Computed values

Q: What does DFT (PBEsol) give for PtNiGeSi (P2$_1$, #4) (remark: doubtful: it includes the strain energy of another functional's geometry)?
A: The E$_f$ is -0.35 eV atom⁻¹.

Q: What does PBE+D3(BJ) give for ordered SnS$_{0.75}$Se$_{1.25}$ (Cm, #8) (Cm chemical order, 50% hetero-pairs)?
A: The E$_f$ is -0.43 eV atom⁻¹.

Q: What does DFT (PBEsol) give for WCo$_3$PtNi$_3$ (P-4m2, #115)?
A: The E$_f$ is -0.05 eV atom⁻¹.

Q: What does DFT (PBE) give for Bi$_2$O$_2$Se (I4/mmm, #139)?
A: The E$_f$ is -0.97 eV atom⁻¹.
In the lab, Bi2O2Se (I4/mmm) shows a formation enthalpy of -438 kJ/mol (give or take 0.035, at 298 K, from decomposition pressures).

Q: What does DFT-LDA give for antifluorite Na$_2$Te (remark: doubtful: it includes the strain energy of another functional's geometry)?
A: The E$_f$ is -0.91 eV atom⁻¹.
As measured, Na2Te (Fm-3m) has a formation enthalpy of -349.4 kJ/mol (298 K).

Task: estimate the PBEsol+D3 result for cristobalite SiO$_2$ (P4$_1$2$_1$2, #92).
Answer: E$_f$ -2.83 eV atom⁻¹
Measurements on SiO2 (P41212) find a formation enthalpy of -909 kJ/mol (α-cristobalite, 298 K).

Q: What does PET-OMat-S (machine-learned potential) give for HgGaAl$_4$Se$_8$ (F-43m, #216)?
A: The E$_f$ is -0.66 eV atom⁻¹.

Task: estimate the PET-OMat-S (machine-learned potential) result for ordered GaP$_{0.5}$As$_{0.5}$ (Ima2, #46).
Answer: E$_f$ -0.37 eV atom⁻¹

Q: What does RPBE give for ordered W$_{0.5}$Mo$_{0.5}$S$_2$ (P-3m1, #164) (remark: doubtful: it includes the strain energy of another functional's geometry)?
A: The E$_f$ is -0.72 eV atom⁻¹.

Task: estimate the MACE-MPA-0 (machine-learned potential) result for SrAl2TiO6 (R32).
Answer: E$_f$ -2.93 eV atom⁻¹

Q: What does DFT (PBE) give for TlPbI$_3$ (Pm-3m, #221)?
A: The E$_f$ is -0.64 eV atom⁻¹.

Q: What does DFT (PBE) give for Cd$_4$AgGaO$_6$ (P2/m, #10)?
A: The E$_f$ is -1.14 eV atom⁻¹.